Computed values

Y6GeAs2Se3 (C2/m, No. 12) / r2SCAN / shear modulus: 52.4 GPa / Young's modulus: 129 GPa / Poisson ratio: 0.23 / density: 5.59 g/cm³ / hydrostatic bulk modulus: 78.4 GPa / universal anisotropy index: 0.60
Mn2Sc5C7 (Cmmm, No. 65) / r2SCAN / shear modulus: 93.2 GPa / Young's modulus: 226 GPa / Poisson ratio: 0.21 / density: 4.22 g/cm³ / hydrostatic bulk modulus: 129 GPa / universal anisotropy index: 0.88
Sn2Y4C (I4/mmm, No. 139) / r2SCAN / shear modulus: 47.2 GPa / Young's modulus: 116 GPa / Poisson ratio: 0.23 / density: 5.49 g/cm³ / hydrostatic bulk modulus: 72.1 GPa / universal anisotropy index: 0.52
La2OSe2 (Pnma, No. 62) / r2SCAN+rVV10 / shear modulus: 25.1 GPa / Young's modulus: 66.2 GPa / Poisson ratio: 0.32 / density: 5.97 g/cm³ / hydrostatic bulk modulus: 57.9 GPa / universal anisotropy index: 0.62
NbMnNi2 (P4/mmm) / r2SCAN / shear modulus: 91.2 GPa / Young's modulus: 234 GPa / Poisson ratio: 0.28 / density: 8.71 g/cm³ / hydrostatic bulk modulus: 176 GPa / universal anisotropy index: 0.86
Th2CCl3 (C2/m, No. 12) / r2SCAN+rVV10 / shear modulus: 20.3 GPa / Young's modulus: 51.7 GPa / Poisson ratio: 0.27 / density: 6.31 g/cm³ / hydrostatic bulk modulus: 33.4 GPa / universal anisotropy index: 1.4
InBa4Sb4 (P42/nmc, No. 137) / r2SCAN+rVV10 / shear modulus: 13.7 GPa / Young's modulus: 36.1 GPa / Poisson ratio: 0.32 / density: 5.20 g/cm³ / hydrostatic bulk modulus: 32.8 GPa / universal anisotropy index: 0.96
La2Mo2O9 (P1) / r2SCAN / shear modulus: 24.0 GPa / Young's modulus: 64.1 GPa / Poisson ratio: 0.33 / density: 5.44 g/cm³ / hydrostatic bulk modulus: 48.9 GPa / universal anisotropy index: 4.0
HfRh7As2 (I4/mmm) / r2SCAN / shear modulus: 88.2 GPa / Young's modulus: 233 GPa / Poisson ratio: 0.32 / density: 11.4 g/cm³ / hydrostatic bulk modulus: 220 GPa / universal anisotropy index: 0.25
NbTaMnO6 (P21212, No. 18) / r2SCAN+U / shear modulus: 67.4 GPa / Young's modulus: 176 GPa / Poisson ratio: 0.30 / density: 6.63 g/cm³ / hydrostatic bulk modulus: 148 GPa / universal anisotropy index: 0.20
OsScLi4O6 (C2, No. 5) / r2SCAN / shear modulus: 61.1 GPa / Young's modulus: 152 GPa / Poisson ratio: 0.25 / density: 5.29 g/cm³ / hydrostatic bulk modulus: 99.7 GPa / universal anisotropy index: 1.3
Ti3P-type Ta3Si / r2SCAN / shear modulus: 95.8 GPa / Young's modulus: 251 GPa / Poisson ratio: 0.31 / density: 14.1 g/cm³ / hydrostatic bulk modulus: 221 GPa / universal anisotropy index: 0.20; vs measured: density 14.11 g/cm³ (PTi3 type)
Sr6Ni2RuO12 (C2/m) / r2SCAN+U / shear modulus: 67.5 GPa / Young's modulus: 171 GPa / Poisson ratio: 0.27 / density: 5.60 g/cm³ / hydrostatic bulk modulus: 121 GPa / universal anisotropy index: 0.02
Tl2VBr2Cl4 (C2/m) / r2SCAN+U+rVV10 / shear modulus: 6.1 GPa / Young's modulus: 16.7 GPa / Poisson ratio: 0.38 / density: 5.29 g/cm³ / hydrostatic bulk modulus: 22.3 GPa / universal anisotropy index: 5.0
Hf5Si3 (P63/mcm, No. 193) / r2SCAN / shear modulus: 95.1 GPa / Young's modulus: 235 GPa / Poisson ratio: 0.23 / density: 11.1 g/cm³ / hydrostatic bulk modulus: 147 GPa / universal anisotropy index: 0.09; vs measured: density 10.8 g/cm³ (D8_8, possibly stabilised by C, N, O or B impurities, X-ray density)
Fe2BaF8 (C2, No. 5) / r2SCAN+U / shear modulus: 29.9 GPa / Young's modulus: 77.6 GPa / Poisson ratio: 0.29 / density: 4.35 g/cm³ / hydrostatic bulk modulus: 61.4 GPa / universal anisotropy index: 0.86
CaSiTeO6 (P-31c, No. 163) / r2SCAN / shear modulus: 71.3 GPa / Young's modulus: 181 GPa / Poisson ratio: 0.27 / density: 4.55 g/cm³ / hydrostatic bulk modulus: 117 GPa / universal anisotropy index: 1.2
C4H4BaO6 (P212121) / r2SCAN+rVV10 / shear modulus: 20.9 GPa / Young's modulus: 54.1 GPa / Poisson ratio: 0.30 / density: 3.12 g/cm³ / hydrostatic bulk modulus: 41.9 GPa / universal anisotropy index: 1.1
orthorhombic BaF2 (Pnma, No. 62) / r2SCAN / shear modulus: 20.8 GPa / Young's modulus: 56.1 GPa / Poisson ratio: 0.35 / density: 5.43 g/cm³ / hydrostatic bulk modulus: 60.0 GPa / universal anisotropy index: 0.91; vs measured: density 5.409 g/cm³ (orthorhombic), bulk modulus 79 GPa (PbCl2 type); BaF2 (Fm-3m): shear modulus 25.5 GPa (298 K, ultrasonic pulse superposition), Poisson's ratio 0.309 (298 K, adiabatic, Hill average of single-crystal elastic constants, ultrasonic); BaF2 (cubic, Fm-3m): Young's modulus 65 GPa (polycrystal, 293 K)
NiHf6P2 (P-62m, No. 189) / r2SCAN / shear modulus: 86.9 GPa / Young's modulus: 219 GPa / Poisson ratio: 0.26 / density: 12.3 g/cm³ / hydrostatic bulk modulus: 151 GPa / universal anisotropy index: 0.22
GaCu4Te5 (R3m, No. 160) / r2SCAN+rVV10 / shear modulus: 11.4 GPa / Young's modulus: 32.3 GPa / Poisson ratio: 0.41 / density: 6.28 g/cm³ / hydrostatic bulk modulus: 61.2 GPa / universal anisotropy index: 1.9
Al3W2Ti4C3 (C2/c, No. 15) / r2SCAN / shear modulus: 131 GPa / Young's modulus: 316 GPa / Poisson ratio: 0.21 / density: 6.98 g/cm³ / hydrostatic bulk modulus: 180 GPa / universal anisotropy index: 0.03
PtSc2Si (Amm2, No. 38) / r2SCAN / shear modulus: 49.6 GPa / Young's modulus: 130 GPa / Poisson ratio: 0.31 / density: 6.99 g/cm³ / hydrostatic bulk modulus: 111 GPa / universal anisotropy index: 2.0
RhTi2N (R-3m, No. 166) / r2SCAN / shear modulus: 83.9 GPa / Young's modulus: 224 GPa / Poisson ratio: 0.33 / density: 7.18 g/cm³ / hydrostatic bulk modulus: 226 GPa / universal anisotropy index: 3.3
Zn2FeTa2O8 (C2/c) / r2SCAN+U / shear modulus: 50.7 GPa / Young's modulus: 136 GPa / Poisson ratio: 0.34 / density: 7.60 g/cm³ / hydrostatic bulk modulus: 143 GPa / universal anisotropy index: 0.60
Ba2CaYSe4 (P2/m) / r2SCAN+rVV10 / shear modulus: 32.0 GPa / Young's modulus: 80.0 GPa / Poisson ratio: 0.25 / density: 5.07 g/cm³ / hydrostatic bulk modulus: 53.6 GPa / universal anisotropy index: 1.2
SnAl3Ga2Ca5 (P-6m2, No. 187) / r2SCAN / shear modulus: 30.2 GPa / Young's modulus: 74.9 GPa / Poisson ratio: 0.24 / density: 3.32 g/cm³ / hydrostatic bulk modulus: 47.5 GPa / universal anisotropy index: 0.03
CuBa (P63/mmc, No. 194) / r2SCAN+rVV10 / shear modulus: 7.4 GPa / Young's modulus: 19.6 GPa / Poisson ratio: 0.33 / density: 4.79 g/cm³ / hydrostatic bulk modulus: 18.0 GPa / universal anisotropy index: 2.9
Ag2SiSe3 (Cmc21, No. 36) / r2SCAN+rVV10 / shear modulus: 12.2 GPa / Young's modulus: 33.7 GPa / Poisson ratio: 0.38 / density: 5.50 g/cm³ / hydrostatic bulk modulus: 42.9 GPa / universal anisotropy index: 0.68
Sn4SbSe7 (Cm, No. 8) / r2SCAN+rVV10 / shear modulus: 16.7 GPa / Young's modulus: 43.0 GPa / Poisson ratio: 0.29 / density: 5.90 g/cm³ / hydrostatic bulk modulus: 31.6 GPa / universal anisotropy index: 1.2
Al7Ag2La3 (R-3m, No. 166) / r2SCAN / shear modulus: 50.7 GPa / Young's modulus: 125 GPa / Poisson ratio: 0.24 / density: 5.38 g/cm³ / hydrostatic bulk modulus: 79.4 GPa / universal anisotropy index: 0.10
C10H10Cl2 (P21, No. 4) / r2SCAN+rVV10 / shear modulus: 5.8 GPa / Young's modulus: 15.1 GPa / Poisson ratio: 0.30 / density: 1.54 g/cm³ / hydrostatic bulk modulus: 12.4 GPa / universal anisotropy index: 1.3